First-principles data

[r2SCAN+U] F2Mg5O10V6 (P4/mmm), (101) surface plane (remark: may be polar): surface formation energy = 1.44 J/m2
[Meep, on r2SCAN+rVV10 with the gap of HSE06] Sb4O4BrF3 (P21/m): wire-grid extinction ratio (ER) at λ = 193 nm = 45.8 dB, pass-axis transmittance of the wire grid at 193 nm = 27 %
[DFT (PBEsol)] NbTc2V (Fm-3m): resistivity of a square wire of width 8 nm at 300 K, including spin-orbit coupling = 29.6 μΩ·cm
[the Bethe-Salpeter equation (on r2SCAN's bands)] B3H2N3 (P2_1/m): Bethe-Salpeter binding energy E_b of the first singlet exciton = 1.172 eV, first bright exciton energy above S_1 = 109 meV, E(first non-dark singlet) − E(S_1) = 109 meV, total oscillator strength of the first bright excitonic transition = 8.56 per nm³, lowest bright exciton oscillator strength for optimally polarised light = 25.7 per nm³, singlet–triplet energy gap ΔE_ST = 131.7 meV
[r2SCANh] Li5BaYCdBi2Sb2 (P3m1): magnetic moment = 0.00 Bohr magnetons per atom
[r2SCAN meta-GGA] A15 SbTa3, (310) surface plane: surface formation energy = 2.21 J/m2
[r2SCANh] AuBaSbSr (P4/nmm): formation energy = -1.11 eV/atom
[r2SCAN+rVV10] LiInGaAsTe2 (Imm2): magnetic moment = 0.00 Bohr magnetons per atom
[r2SCAN+rVV10] GaKSb4 (Pnma): volume = 32.4 Å^3/atom
[r2SCAN meta-GGA] Ti2VW (F-43m): computed band-gap energy = 0.00 eV
[r2SCAN+rVV10] thallium antimonide (TlSb) (Pm-3m): volume = 28.3 Å^3/atom; vs measured: volume = 28.76 Å³/atom (diffraction)
[r2SCAN meta-GGA] AlCaCu2 (R-3m), (01-15) surface plane: surface formation energy = 1.07 J/m2
[r2SCAN meta-GGA] BeFe14NiSi8Ti4V4 (F-43m): volume = 11.3 Å^3/atom
[r2SCAN meta-GGA] Hg2K (Imma), (112) surface plane: surface formation energy = 0.28 J/m2
[r2SCAN meta-GGA] MoSi3Tc4 (C2/m), (001) surface plane: surface formation energy = 2.30 J/m2
[r2SCAN meta-GGA] Ba2BiCdO6 (I4/m): magnetic moment = 0.00 Bohr magnetons per atom